Calculated properties

## Al1 Ga2 N4 Sc1 (space group #111)
PET-MAD-S 1.6 (machine-learned potential) results
elastic stiffness constant C44: 119.6 GPa

## Al2SbAs (space group P-4m2)
PET-MAD-S 1.6 (machine-learned potential) results
elastic stiffness constant C44: 43.85 GPa

## dicesium telluride (space group #194)
PET-MAD-S 1.6 (machine-learned potential) results
elastic stiffness constant C44: 7.43 GPa

## Al1 In2 P3 (space group #119), same cell size and shape as In2AlAs3
PET-OMat-S (machine-learned potential) results
elastic stiffness constant C44: 40.71 GPa
Poisson's ratio (Voigt–Reuss–Hill average): 0.149
isotropic aggregate V_P: 4.775 km s⁻¹
shear sound speed (polycrystalline): 3.066 km s⁻¹
Debye temperature from elastic wave velocities: 332.5 K

## Al2 Ga1 Lu1 O6 (space group #146)
SevenNet-0 (machine-learned potential) results
elastic stiffness constant C44: 77.04 GPa
Poisson's ratio (Voigt–Reuss–Hill average): 0.299
isotropic aggregate V_P: 6.738 km s⁻¹
shear sound speed (polycrystalline): 3.608 km s⁻¹
Debye temperature from elastic wave velocities: 553.4 K

## Co2 Ge1 Ni2 Si1 (space group #187)
PET-OMat-S (machine-learned potential) results
elastic stiffness constant C44: 29.82 GPa
Poisson's ratio (Voigt–Reuss–Hill average): 0.407
isotropic aggregate V_P: 5.546 km s⁻¹
shear sound speed (polycrystalline): 2.198 km s⁻¹
Debye temperature from elastic wave velocities: 330.8 K

## As5 B1 Ga4 (space group #160)
PET-OMAD-S (machine-learned potential) results
elastic stiffness constant C44: 37.84 GPa

## Li2 Nb1 O6 V1 (space group #148)
PET-OMAD-S (machine-learned potential) results
elastic stiffness constant C44: 102.6 GPa
Poisson's ratio (Voigt–Reuss–Hill average): 0.225
isotropic aggregate V_P: 7.987 km s⁻¹
shear sound speed (polycrystalline): 4.755 km s⁻¹
Debye temperature from elastic wave velocities: 732.3 K

## Li2RhAl (space group F-43m)
PBEsol results
elastic stiffness constant C44: 59.04 GPa
ħω_p (directional average): 6.499 eV
ρ_0λ averaged over transport directions: 9.623 10⁻¹⁶ Ω m²
Poisson's ratio (Voigt–Reuss–Hill average): 0.302
isotropic aggregate V_P: 5.549 km s⁻¹
shear sound speed (polycrystalline): 2.955 km s⁻¹

## Sn2Te3S (space group R-3m)
MACE-MPA-0 (machine-learned potential) results
elastic stiffness constant C44: 6.12 GPa
Poisson's ratio (Voigt–Reuss–Hill average): 0.363
isotropic aggregate V_P: 2.399 km s⁻¹
shear sound speed (polycrystalline): 1.113 km s⁻¹
Debye temperature from elastic wave velocities: 118.2 K

## Fe6 Ga1 Sn1 (space group #123)
SevenNet-0 (machine-learned potential) results
elastic stiffness constant C44: 84.00 GPa

## Cd2SeTe (space group R3m)
MACE-MPA-0 (machine-learned potential) results
elastic stiffness constant C44: 10.73 GPa
Poisson's ratio (Voigt–Reuss–Hill average): 0.341
isotropic aggregate V_P: 3.162 km s⁻¹
shear sound speed (polycrystalline): 1.553 km s⁻¹
Debye temperature from elastic wave velocities: 161.2 K

## half-Heusler MgAuSn
PBE+D3(BJ) results
elastic stiffness constant C44: 22.01 GPa
Poisson's ratio (Voigt–Reuss–Hill average): 0.358
isotropic aggregate V_P: 3.532 km s⁻¹
shear sound speed (polycrystalline): 1.660 km s⁻¹
Debye temperature from elastic wave velocities: 197.1 K

## WC-type niobium(III) nitride
PET-MAD-S 1.6 (machine-learned potential) results
elastic stiffness constant C44: 197.8 GPa
Poisson's ratio (Voigt–Reuss–Hill average): 0.198
isotropic aggregate V_P: 8.006 km s⁻¹
shear sound speed (polycrystalline): 4.915 km s⁻¹
Debye temperature from elastic wave velocities: 727.0 K
observed: NbN (hexagonal epsilon-NbN, P63/mmc): Poisson's ratio 0.272 (ceramic, 300 K, ultrasonic interferometry), longitudinal speed of sound 8.77 km/s (ceramic, 300 K, ultrasonic interferometry), transverse speed of sound 4.91 km/s (ceramic, 300 K, ultrasonic interferometry), Debye temperature 738 K (ceramic, 300 K, from elastic constants, ultrasonic interferometry)

## As2 Ga3 P1 (space group #156)
MACE-MPA-0 (machine-learned potential) results
elastic stiffness constant C44: 34.15 GPa
Poisson's ratio (Voigt–Reuss–Hill average): 0.273
Vickers hardness H_V from an empirical formula: 5.774 GPa
isotropic aggregate V_P: 5.073 km s⁻¹
shear sound speed (polycrystalline): 2.835 km s⁻¹
Debye temperature from elastic wave velocities: 331.9 K

## C2 Cr1 Ta1 (space group #166)
SevenNet-l3i5 (machine-learned potential) results
elastic stiffness constant C44: 158.1 GPa
Poisson's ratio (Voigt–Reuss–Hill average): 0.313
isotropic aggregate V_P: 6.708 km s⁻¹
shear sound speed (polycrystalline): 3.501 km s⁻¹
Debye temperature from elastic wave velocities: 543.4 K